Formula  Symmetry  Theory  Magnetization M [μ_B/atom]  observed
Cs₁₆Pb₄Hf₃O₁₂  P4̄3n  hybrid DFT (HSE06)  0.00  -
Ag2MgF8  P21/c  DFT (r2SCAN)  0.00  -
Ba4Bi2O  I4/mmm  r²SCAN+rVV10  0.00  -
Co4Sn6Te3S3  R3  DFT (r2SCAN)  0.00  -
Li₃Mn₄CoNi₄Si₄  P4̄3m  DFT (r2SCAN)  1.12  -
MnPtGe  F4̄3m  DFT (r2SCAN)  1.23  MnPtGe (P-62c): saturation moment per atom = 1.1 μB (powder, 1.8 K, SQUID magnetometry)
LaTiSiO₄N  Cc  r²SCAN+rVV10  0.00  -
Nb₂GaSi₃  Amm2  DFT (r2SCAN)  0.00  -